monoclinic Co₂Ni₂GeSi₃ [Pm] (-3% biaxial strain in the (100) plane) was studied in GFN1-xTB (tight binding), where its mean atomic volume equals 12.6 Å³/atom. LN-type ZnSnO₃ (+1% uniaxial strain along [11-20]) was studied in rigid-ion Morse (force field), where its mean atomic volume equals 11.1 Å³/atom. Within r2SCAN, trigonal PbSiC₂ [P3m1] (-1% biaxial strain in the (0001) plane) is found to have a theoretical band gap of 0.72 eV. Within LDA, Ge2Ga2Te5 [P-3m1] (+2% biaxial strain in the (0001) plane) is found to have a mean atomic volume of 26.2 Å³/atom. Within PBE, Cs2YAuCl6 [Fm-3m] is found to have a mean atomic volume of 31.8 Å³/atom. As measured, MgZnO2 (alloy, P63mc) has a band gap of 4.5 eV (film). rhombohedral MgZnO₂ (magnesium zinc oxide) [R3m] (+3% biaxial strain in the (0001) plane, other dimensions held) was studied in HSE06@PBE, where its theoretical band gap equals 3.14 eV. rhombohedral Lu₂Se₃ (lutetium selenide) [R-3c] (on the lattice of Lu2S3) was studied in LDA, where its theoretical band gap equals 1.41 eV. cubic ThPdSn intermetallic [F-43m] was studied in SevenNet-l3i5 (machine-learned potential), where its lowest zone-centre optic mode frequency (negative when imaginary) equals 92.62 cm⁻¹.